DFT results

1. BiCa8Sb5 (I-4, No. 82), substitutional Al on the Sb site (AlSb) (site 1 of 2), substitution level 1/10: HSE06 hybrid DFT (remark: doubtful: it includes the strain energy of another functional's geometry) substitution energy 1.6 eV
2. (100)-oriented BiMgCa surface (I4/mmm, No. 139), 9.0 Å thick layer: DFT (PBEsol) density of states within about 0.2 eV of the Fermi level 0.366 states/eV per atom
3. Bi2BaLi4 (R-3m, No. 166): r2SCAN+D3(BJ) hole mass (harmonic mean over directions) 0.257 m_e
4. (001)-oriented yttrium hypocarbide surface (Fd-3m, No. 227), 12.8 Å thick layer: r2SCAN+SOC work function 2.8 eV; vs experimental value: Y2C (R-3m): work function = 2.9 eV (polycrystal, photoelectron spectroscopy)
5. (100)-oriented Mo6Ta surface (I4/mmm, No. 139), 6.3 Å thick layer: DFT (PBEsol) (remark: doubtful: the cells may differ in a second way, such as a distortion that only some of them made, so their differences needn't come from the stated change) work function 4.0 eV
6. InRbBr2 (C2/c, No. 15): DFT (PBEsol) hole mass (harmonic mean over directions) 0.499 m_e, shear modulus (Hill average) 3.40 GPa, Young's modulus (Hill average) 9.28 GPa, highest zone-centre vibration of the computed cell 100.3 cm⁻¹, Poisson's ratio (Hill average) 0.367, longitudinal speed of sound in a polycrystal 2.002 km/s
7. (110)-oriented Co2Mn3 surface (C2/m, No. 12), 8.8 Å thick layer: r2SCAN meta-GGA (remark: doubtful) density of states within about 0.2 eV of the Fermi level 1.545 states/eV per atom
8. GaZr4PN2 (P-6m2, No. 187): DFT (PBEsol) formation energy -1.5 eV/atom